{"compound": "Sn2Pb2GeSTe4", "space_group": "#44", "method": "r²SCAN", "longest distance from Te to its first shell of neighbours [Å]": 3.476}
{"compound": "C10H8Br2F2N2Pd", "space_group": "#2", "method": "HSE06", "calculated band gap [eV]": 3.78}
{"compound": "CaMg2MnSe4", "space_group": "#69", "method": "MACE-MPA-0 (machine-learned potential)", "volume [Å³ per atom]": 22.2}
{"compound": "Fe2Mn", "space_group": "#164", "method": "MEAM (force field)", "lowest optical phonon at the zone centre (negative if imaginary) [cm⁻¹]": 143.5}
{"compound": "Ba3Mg6Pt3Ag2Au", "space_group": "#42", "system": "-3% isotropic strain within the (010) plane", "method": "HSE06", "remark": "doubtful: the average over energy may be far from the value at the Fermi level itself, and can even change the other way", "density of states within about 0.4 eV of the Fermi level [states/eV per atom]": 0.375}
{"compound": "PbCdSe2", "space_group": "P3m1", "method": "r²SCAN", "lattice constant a [Å]": 4.359, "lattice constant c [Å]": 8.200, "density [g/cm³]": 5.877, "mean distance to the nearest neighbour [Å]": 2.728}
{"compound": "Zr3Ir2PdGaAl2", "space_group": "#38", "method": "PET-MAD-S 1.6 (machine-learned potential)", "volume [Å³ per atom]": 17.3}
{"compound": "hexagonal close-packed titanium", "observed": "volume = 17.66 Å³/atom (diffraction)", "method": "PET-OMat-S (machine-learned potential)", "volume [Å³ per atom]": 17.3}